r2SCAN+rVV10 gives Sr3Pd2Sb3 (space group Cmcm) an absorption cross section per unit volume of a small sphere in water from 400 to 700 nm of 15 μm²/μm³ and an absorption cross section per unit volume of a small sphere in water from 700 to 1350 nm of 5.8 μm²/μm³.
hybrid DFT (HSE06) predicts that W2MoTe2Se2S2 (space group P3m1) has a calculated minimum direct band gap of 0.43 eV, a bandgap calculated with spin–orbit coupling (SOC) of 0.11 eV and a calculated lowest direct bandgap including spin-orbit interaction of 0.25 eV.
r2SCAN+rVV10 gives NaBa3TaS6 (sodium barium tantalum sulfide) (space group R-3c) an average atomic basin volume of sodium from Bader analysis of 9.5 Å^3, an average atomic basin volume of barium from Bader analysis of 26.3 Å^3, an average atomic basin volume of tantalum from Bader analysis of 11.8 Å^3 and an average atomic basin volume of sulfur from Bader analysis of 31.1 Å^3.
DFT (r2SCAN) gives the Nb-V-Al compound NbV2Al (space group Fm-3m) (remark: may be wrong, to judge by measurements) an average vanadium spin moment with its induced spin polarisation included of 2.08 μB.
DFT (r2SCAN) predicts that the Hf-Ti-Mo-Al compound HfTiMoAl (space group F-43m) has a CIELAB lightness of 76, an a* coordinate in CIELAB color space of 1, a CIELAB b* of -3 and a chroma (C*_ab) of 3.
r2SCAN+U gives Li3MnTaO6 (lithium manganese tantalum oxide) (space group C2) a formation energy of -2.52 eV atom⁻¹.
hybrid DFT (HSE06) predicts that KTaN2 (potassium tantalum nitride) (space group I-42d) has a calculated minimum direct band gap of 3.68 eV, a bandgap calculated with spin–orbit coupling (SOC) of 3.66 eV and a calculated lowest direct bandgap including spin-orbit interaction of 3.66 eV. Experimentally, KTaN2 (Pbca) has a band gap of 2.5 eV (powder, diffuse reflectance).
DFT (r2SCAN) predicts that the Y-Sc-Cu compound Y2ScCu (space group Pnma) has an absorption cross section per unit volume of a small sphere in water from 400 to 700 nm of 21 μm²/μm³ and an absorption cross section per unit volume of a small sphere in water from 700 to 1350 nm of 5.0 μm²/μm³.
DFT (r2SCAN) gives VCaTeO6 (space group P-31c) a principal component of the electric field gradient at the calcium site of -1.12 ×10²¹ V/m², a Ca-site field-gradient asymmetry parameter of 0.94, a modulus of the calcium nuclear quadrupole coupling e²Qq/h of 1.10 MHz, a highest NQR transition frequency for Ca of 0.214 MHz, a principal component of the electric field gradient at the vanadium site of 7.62 ×10²¹ V/m² and a V-site field-gradient asymmetry parameter of 0.44.
DFT (r2SCAN) gives the La-Co-Ru compound La8Co2Ru (space group C2/m) a hyperbolic spectral bandwidth Δ(ħω) of 0.00 eV and an avg. Im ε_inter for λ from 800 to 2500 nm of 47.
DFT (r2SCAN) predicts that Na3Eu(CO3)3 (space group Ama2) has a magnetisation μ_0M of 0.36 T.
DFT (r2SCAN) predicts that Ta12O33As (space group C2) has a Bader partial charge averaged over Ta sites of 3.07 e, a Bader partial charge averaged over As sites of 2.92 e and a Bader partial charge averaged over O sites of -1.20 e.
DFT (r2SCAN) gives ErNi2P2 (erbium nickel phosphide) (space group I4/mmm) an unscreened Drude plasma frequency ħω_p of 4.29 eV, a smallest principal value of unscreened ħω_p of 4.08 eV, a lowest plasmon energy of 18.93 eV, a solar absorptance α_s (opaque) of 48 %, a visible light transmittance of a 10 nm film of 34 % and a hyperbolic spectral bandwidth Δ(ħω) of 0.00 eV.
hybrid DFT (HSE06) predicts that K3Dy2BiTe6 (potassium dysprosium bismuth telluride) (space group C2/m) (remark: 4f levels left out) has a calculated bandgap energy of 2.67 eV.
DFT (r2SCAN) predicts that the Sc-Fe-Au compound Sc3FeAu2 (space group P4/mmm) has a principal component of the electric field gradient at the iron site of 1.40 ×10²¹ V/m² and a Fe-site field-gradient asymmetry parameter of 0.00.
DFT (r2SCAN) predicts that the Sc-Ni-Ga compound Sc3NiGa3 (space group C2/m) has an intraband plasma frequency of 2.82 eV, a r.m.s. Fermi speed of 3.36 ×10⁵ m/s, a figure of merit ρ_0λ of 22.6 ×10⁻¹⁶ Ω m², a plasma frequency along the direction where it is lowest of 1.76 eV, a ħω_p (max) of 3.93 eV and a ρ_0λ along the best axis of 12.1 ×10⁻¹⁶ Ω m².
DFT (r2SCAN) gives the Ba-Pt-Au compound Ba4Pt2Au (space group I-42d) an interband imaginary permittivity ε″ at 3 eV of 6.1 and an interband imaginary permittivity ε″ at 5 eV of 5.1.
DFT (r2SCAN) gives the Y-Ag-In compound Y3AgIn3 (space group C2/m) an intraband plasma frequency of 2.35 eV, a r.m.s. Fermi speed of 3.06 ×10⁵ m/s, a figure of merit ρ_0λ of 30.6 ×10⁻¹⁶ Ω m², a plasma frequency along the direction where it is lowest of 1.87 eV, a ħω_p (max) of 2.94 eV and a ρ_0λ along the best axis of 21.9 ×10⁻¹⁶ Ω m².
DFT (r2SCAN) predicts that Rh2IrS6 (rhodium iridium sulfide) (space group C2/m) has a calculated bandgap energy of 0.00 eV.
DFT (r2SCAN) gives the Ta-Ni-Rh-Pd compound TaNiRhPd (space group Pmmm) a principal component of the electric field gradient at the tantalum site of 1.56 ×10²¹ V/m², a Ta-site field-gradient asymmetry parameter of 0.69, a modulus of the tantalum nuclear quadrupole coupling e²Qq/h of 120 MHz, a highest NQR transition frequency for Ta of 24.4 MHz, a principal component of the electric field gradient at the nickel site of -4.48 ×10²¹ V/m² and a Ni-site field-gradient asymmetry parameter of 0.15.
r2SCAN+rVV10 shifted to the HSE06 gap predicts that PbUTaS6 (lead uranium tantalum sulfide) (space group P-31c) has a calculated excess of the optical onset over the energy gap of 0.46 eV, a threshold energy for direct absorption of 10 per micrometer of 1.99 eV, an α at 589 nm (direct transitions only) of 19 per μm and an ideal solar cell efficiency η (thickness L = 0.5 μm, direct absorption) of 20.5 %.
DFT (r2SCAN) gives the La-Ni-Ag compound LaNiAg2 (space group Cmcm) a density of states at the Fermi energy of 0.49 per eV per atom.
r2SCAN+rVV10 predicts that LiTlPuCl5 (lithium thallium plutonium chloride) (space group C2/c) has a magnetisation μ_0M of 0.25 T.
DFT (r2SCAN) predicts that La2Mg4RhAu (space group Amm2) has a La 5d orbital occupancy per atom of 2.7, an occupied La 5d band centre relative to E_F of -1.77 eV, a La 4f orbital occupancy per atom of 0.2, an occupied La 4f band centre relative to E_F of -1.46 eV, a Rh 4d orbital occupancy per atom of 8.7 and an occupied Rh 4d band centre relative to E_F of -2.28 eV.